At the G₀W₀@r2SCAN level, B1 barium sulfide (after r2SCAN+rVV10 structural relaxation) shows a computed minimum direct band gap of 4.01 eV. In the lab, BaS (Fm-3m) shows a smallest direct gap of 3.94 eV (NaCl structure, 2 K, at X).

According to HSE06 with spin-orbit coupling, antifluorite potassium selenide (#225) (after r2SCAN+rVV10 structural relaxation) has a computed minimum direct band gap of 3.09 eV.

According to vdW-DF2, TeCl4 (C2/c) has a computed minimum direct band gap of 2.84 eV.

At the an optimally tuned hybrid with spin-orbit coupling level, VCu2RbS4 (#40) (at the r2SCAN geometry) shows a computed minimum direct band gap of 2.62 eV. In experiments on VCu2RbS4 (Ama2), the band gap is 1.45 eV (optical measurement).

At the LC-ωPBE level, K3B6O10Br (#160) (at the r2SCAN geometry) shows a computed minimum direct band gap of 12.11 eV.

At the r2SCANh level, Cs2ZnGe3S8 (P21/c) (remark: it relaxed far from the starting structure) shows a computed minimum direct band gap of 3.27 eV.

According to r2SCAN0, Aurivillius-phase strontium bismuth niobate (#36) (at the r2SCAN geometry) has a computed minimum direct band gap of 4.65 eV. In the lab, it shows a band gap of 3.43 eV (powder, UV-visible absorption edge).

At the HSE06+D3 level, calcite-type magnesium carbonate shows a computed minimum direct band gap of 7.78 eV.